Simulation summary

When rhombohedral potassium strontium hydride (KSrH3) [R3c] is calculated with DFT-HSE06, the theoretical band gap is 4.16 eV.
When monoclinic NbO2Cl (niobium dioxychloride) [P2_1/m] is calculated with DFT-HSE06, the theoretical band gap is 3.90 eV.
We ran HSE06+D3 on YCuTe2 [P2/m] and found that its theoretical band gap is 0.51 eV. Measurements on YCuTe2 (low-temperature trigonal, P-3m1) find a band gap of 0.6 eV (ceramic).
When monoclinic SbI (antimony monoiodide) [C2/m] is calculated with DFT-HSE06, the theoretical band gap is 1.31 eV.
When tetragonal palladium mercury phosphide (Pd5HgP) [P4/mmm] is calculated with DFT-PBEsol, the theoretical band gap is 0.00 eV.
When monoclinic lead platinum iodide (PbPtI6) [C2/c] is calculated with DFT-HSE06, the theoretical band gap is 1.55 eV.
We ran DFT-HSE06 on trigonal CdGa2I2Br6 [P-3] and found that its theoretical band gap is 1.77 eV.
When orthorhombic GaSeCl [Pnnm] is calculated with DD-RSH-CAM with spin-orbit coupling, the theoretical band gap is 4.53 eV.